DFT results

PbPo (Fm3̄m)
functional: DFT-PBEsol
volume per atom: 35.5 Å³ per atom
expt.: volume 35.77 Å³/atom (diffraction)

HfZr2Ni4Ge2Si2 (Immm)
functional: DFT-PBEsol
volume per atom: 14.2 Å³ per atom

NaCl-type NpTe
functional: DFT (LDA)
volume per atom: 27.6 Å³ per atom

TiAu9 (C2/m)
functional: DFT-r2SCAN
volume per atom: 17.3 Å³ per atom

CdGa₄Sb₄S (Cm)
functional: DFT-r2SCAN
volume per atom: 28.2 Å³ per atom

CdGaAsSe (R3m)
functional: DFT-PBEsol
volume per atom: 25.2 Å³ per atom

Sc4ZrPd5 (P4/mmm)
functional: DFT-r2SCAN
volume per atom: 18.0 Å³ per atom

AgCuIn₂Se₂Te₂ (C2)
functional: DFT-HSE06
volume per atom: 29.3 Å³ per atom

Ti6SiC2F6 (P-31m)
functional: r²SCAN+D3(BJ)
volume per atom: 12.0 Å³ per atom

ordered In₀.₂₅Al₀.₁₂₅Ga₀.₆₂₅Te₀.₅S₀.₅ (Cm)
functional: r²SCAN+D3(BJ)
volume per atom: 26.9 Å³ per atom

BaY₂Se₃ (C2/m)
functional: DFT-r2SCAN
volume per atom: 27.2 Å³ per atom

Co4Pt3 (I4/mmm)
functional: EAM (force field)
volume per atom: 12.6 Å³ per atom

MgNb₂Ir₃ (P4/mmm)
functional: PET-OMAD-S (machine-learned potential)
volume per atom: 15.4 Å³ per atom

Pt₃Cu₄ (I4/mmm)
functional: DFT-r2SCAN
volume per atom: 13.1 Å³ per atom

PdNiAuIn₂ (P3m1)
functional: DFT-r2SCAN
volume per atom: 18.0 Å³ per atom

Ru₄Pt (P6₃/mmc)
functional: DFT-r2SCAN
volume per atom: 13.9 Å³ per atom